Computed values

Ta3AlC2 MAX phase, +0.75% (10-10) biaxial strain by SevenNet-0 (machine-learned potential) → strain energy per atom 1.350 meV/atom, average in-plane stress (σxx + σyy)/2 (tensile > 0) 2.167 GPa
SnGeSi2O8 [P1], +3% (001) biaxial strain by PET-OMat-S (machine-learned potential) → V/N 18.0 Å³ per atom
CrAl3 [Pm-3m], on the lattice of CrIr3 by MACE-MPA-0 (machine-learned potential) (remark: without LO-TO splitting) → ω_max(Γ) 340 cm-1
Mn4SeTe3 [P4mm], +1% (001) biaxial strain by PBE → net spin moment 0.00 μB per atom
Sr2CaMoO6 [Fm-3m], 4.5 GPa by PET-OMat-S (machine-learned potential) → V/N 13.9 Å³ per atom; vs observed: Sr2CaMoO6 (P21/c) at ambient pressure: volume 13.79 Å³/atom (diffraction)
AuGaTe2 [R-3m], 1 GPa by PBE → cell parameter a 4.129 Å, c-axis lattice parameter 19.92 Å, crystal density 8.822 g/cm³, average nearest-neighbor distance ⟨dNN⟩ 2.900 Å, smallest first-neighbour distance of gold 2.898 Å, maximum distance from Au to its first-shell neighbors 2.898 Å
TaRu3 [Pm-3m], +0.5% [110] uniaxial strain by LDA (remark: doubtful: the k-mesh, or the interpolation on it, may be too coarse) → strain energy per atom 0.351 meV/atom, uniaxial stress (+ tensile, − compressive) 1.970 GPa
K2TaVO6 [Fm-3m], on the lattice of K2TaNbO6 by PBEsol → calculated band gap 0.58 eV
KSbO3 [R-3] by PBE → V/N 16.1 Å³ per atom; vs observed: volume 15.11 Å³/atom (diffraction)
zinc blende cadmium sulfide by PBEsol → calculated Eg (direct) 0.908 eV; vs observed: band gap 2.4 eV (zincblende, 300 K, direct)
Sr2ZrTiO6 [Pmm2] by PBEsol (remark: doubtful: it includes the strain energy of another functional's geometry) → formation energy from the elements -3.26 eV atom⁻¹
MgZnSSe [P3m1] by PBE → V/N 23.3 Å³ per atom
trigonal Te [P3121] by PET-OMat-S+D3(BJ) (machine-learned potential) → V/N 32.7 Å³ per atom; vs observed: volume 34.00 Å³/atom (diffraction)
TiWO4 [I-4m2], -1.5% biaxial strain in the (001) plane by r2SCAN → electronic DOS in a window of about ±0.2 eV centered on the Fermi energy 0.265 states/eV per atom, strain energy per atom 12.05 meV/atom, average in-plane stress (σxx + σyy)/2 (tensile > 0) -12.35 GPa
CdZrO3 [Pm-3m] by MACE-MPA-0 (machine-learned potential) (remark: without LO-TO splitting) → ω_max(Γ) 595 cm-1
AgPd2Sn [F-43m] by PBEsol → V/N 16.4 Å³ per atom
Li2La2Ti3O10 [I4/mmm], at 16 GPa by PBEsol → calculated band gap 1.77 eV; vs observed: Li2La2Ti3O10 (I4/mmm) at ambient pressure: band gap 3.64 eV (powder)
HfTiSi4 [F222], 7.5 GPa by PBEsol → electronic DOS in a window of about ±0.2 eV centered on the Fermi energy 0.339 states/eV per atom
hexagonal tungsten carbide, using the WN cell parameters by revPBE → electronic DOS in a window of about ±0.2 eV centered on the Fermi energy 0.125 states/eV per atom
germanium by vdW-DF-cx → V/N 23.6 Å³ per atom; vs observed: volume 22.64 Å³/atom (298 K, diffraction)
FePd3Cu3Al [P-4m2], +0.8% (001) biaxial strain by PBEsol → electronic DOS in a window of about ±0.2 eV centered on the Fermi energy 0.626 states/eV per atom, spin polarization around the Fermi energy -62.28 %, maximum site-projected spin moment 3.090 μ_B, strain energy per atom 1.097 meV/atom, average in-plane stress (σxx + σyy)/2 (tensile > 0) 1.555 GPa
CoNiCuIn [F-43m] by PET-OMat-S (machine-learned potential) → formation energy from the elements 0.15 eV atom⁻¹
NaLiAl2O4 [Pc] by PBE → formation energy from the elements -2.62 eV atom⁻¹
Pb4Sn3Se7 [R-3m], +2% (0001) biaxial strain by LDA → V/N 27.2 Å³ per atom
PdHfO3 [R-3], +3% [0001] uniaxial strain by PW91 → calculated band gap 0.00 eV
anti-Ruddlesden-Popper Ca4P2O by GLLB-SC → calculated Eg (direct) 3.129 eV
niobium pentoxide [I4/mmm] by PBEsol → V/N 18.7 Å³ per atom; vs observed: Nb2O5 (C2/c): volume 11.91 Å³/atom (diffraction)
ZrNb2CN2 [P3m1] by PET-OMAD-S (machine-learned potential) → V/N 11.1 Å³ per atom
cubic strontium titanate, -2% (111) biaxial strain by rigid-ion Morse (force field) → strain energy per atom 12.02 meV/atom, average in-plane stress (σxx + σyy)/2 (tensile > 0) -8.263 GPa
SrPbSn2O6 [P4/mmm] by LDA (remark: doubtful) → hole effective mass mh* harmonically averaged over directions 1.335 mₑ
silica [P4_2/mnm], using the GeO2 cell parameters by PBE+U → calculated band gap 2.19 eV; vs observed: unstrained SiO2 (phase not stated): band gap 9.0 eV (300 K)
Sn2Ge3SSe4 [Cm], -0.5% biaxial strain in the (001) plane by r2SCAN → cell parameter a 12.64 Å, b lattice parameter 5.783 Å, c-axis lattice parameter 9.027 Å, crystal density 5.376 g/cm³, average nearest-neighbor distance ⟨dNN⟩ 2.584 Å, smallest first-neighbour distance of germanium 2.431 Å